DFT results

Calculations on Cd3Zn2Te4Se (Cm) (at 1.5 GPa) with DFT-HSE06 yield a V/N of 30.3 A^3/atom.

Calculations on L12 Cu3Pd with OFR2 yield a V/N of 12.2 A^3/atom. When Cu3Pd (Pm-3m) is measured, the volume is 12.56 Å³/atom (diffraction).

Calculations on orthorhombic Mg2SrZn6 (Immm) with MACE-MPA-0 (machine-learned potential) yield a V/N of 21.0 A^3/atom.

With DFT-r2SCAN, we obtain for Zr2TiCu3 (P4/mmm) a V/N of 16.3 A^3/atom.